La2Re3B7 (Pcca): calculated and measured properties

### Volume
| source | value | notes |
|---|---|---|
| r2SCAN | 12.65 Å³/atom | calculated |
| lab | 12.64 Å³/atom | diffraction |